Calculated properties

With GGA-PBEsol, we obtain for In3GaTe4 in I422 (+4.5% biaxial strain in the (001) plane) a theoretical lowest direct band-gap energy E_dir of 0.241 eV.
Calculations on tetragonal Hf2GeTiO8 in #115 with GGA-PBE yield a theoretical lowest direct band-gap energy E_dir of 1.294 eV.
Calculations on Si3Ge2Sn in P3m1 (+0.5% biaxial strain in the (0001) plane) with B3LYP yield a theoretical lowest direct band-gap energy E_dir of 1.377 eV.
With PBE0@PBE, we obtain for monoclinic TaNbO5 in #8 a theoretical lowest direct band-gap energy E_dir of 5.539 eV.
With PBE0@PBE, we obtain for trigonal InGa5P6 in #156 a theoretical lowest direct band-gap energy E_dir of 2.391 eV.
With HSE06@PBE, we obtain for GeSiO4 in C2221 (+2% uniaxial strain along [001]) a theoretical lowest direct band-gap energy E_dir of 6.102 eV.
With HSE06@PBE, we obtain for α-CsPbI3 in #221 (at 0.5 GPa) a theoretical lowest direct band-gap energy E_dir of 1.634 eV.
Calculations on rhombohedral RbLuAsI in #160 (at 1 GPa) with PBE0@PBE yield a theoretical lowest direct band-gap energy E_dir of 3.444 eV.
Calculations on tetragonal Sr2ZrSnO6 in #123 with HSE06@PBE yield a theoretical lowest direct band-gap energy E_dir of 4.489 eV.
Experiment gives Ba2BiTaO6 (R-3) a band gap of 3.2 eV (film, 40 nm, optical absorption). With r²SCAN, we obtain for rhombohedral double perovskite Ba2BiTaO6 (+1.6% biaxial strain in the (10-10) plane) (remark: doubtful: the cells may differ in a second way, such as a distortion that only some of them made, so their differences needn't come from the stated change) a theoretical lowest direct band-gap energy E_dir of 2.773 eV.
Calculations on a two-dimensional crystal of CaCdCl4 with HSE06@PBE yield a theoretical lowest direct band-gap energy E_dir of 5.436 eV.
With HSE, we obtain for AlBN2 in R3m a theoretical lowest direct band-gap energy E_dir of 5.399 eV.
As measured, unstrained SiC (cubic, F-43m) has a smallest direct gap of 6.0 eV (300 K). Calculations on 2H-SiC in #186 (+2% biaxial strain in the (11-20) plane) with GW (G₀W₀@PBE) yield a theoretical lowest direct band-gap energy E_dir of 4.869 eV.
In the lab, In2O3 (cubic, Ia-3) shows a band gap of 2.8 eV (direct). With PBE0@PBE, we obtain for corundum-type In2O3 in R-3c a theoretical lowest direct band-gap energy E_dir of 3.435 eV.
Experimentally, AlP (F-43m) has a smallest direct gap of 3.62 eV (experimental value from Madelung's handbook). Calculations on 2H-AlP with GW (G₀W₀@PBE) yield a theoretical lowest direct band-gap energy E_dir of 3.220 eV.
Measurements on unstrained SnS (orthorhombic layered, Pnma) find a smallest direct gap of 1.33 eV (single crystal, 300 K, spectroscopic ellipsometry). Calculations on NaCl-type SnS (on the lattice of SnSe) with HSE yield a theoretical lowest direct band-gap energy E_dir of 0.280 eV.
Calculations on orthorhombic Al8As7Bi in #25 with HSE06@PBE yield a theoretical lowest direct band-gap energy E_dir of 1.272 eV.
Calculations on trigonal Mg2AsCl in #156 (+2.4% biaxial strain in the (0001) plane) with GGA-PBEsol yield a theoretical lowest direct band-gap energy E_dir of 1.302 eV.
Experiment gives unstrained CsCdBr3 (P63/mmc) an optical gap of 4.1 eV (experimental value quoted from earlier work). With GGA-PBEsol, we obtain for hexagonal CsCdBr3 (+1.8% shear strain between [11-20] and [1-100]) a theoretical lowest direct band-gap energy E_dir of 2.790 eV.
Calculations on monoclinic Y4AsO4Cl in #10 (-0.5% uniaxial strain along [010]) with PBE0@PBE yield a theoretical lowest direct band-gap energy E_dir of 2.656 eV.
With optB86b-vdW+U, we obtain for hexagonal AuCuAl2O4 in #187 (at 9 GPa) a theoretical lowest direct band-gap energy E_dir of 1.901 eV.
Calculations on trigonal YGaAl2N4 in #156 with revPBE yield a theoretical lowest direct band-gap energy E_dir of 2.447 eV.
With PBE+D3(BJ), we obtain for trigonal W2Mo2S7Te in #156 a theoretical lowest direct band-gap energy E_dir of 1.116 eV.
With HSE06@PBE, we obtain for orthorhombic Zn3SO2 in #36 a theoretical lowest direct band-gap energy E_dir of 2.839 eV.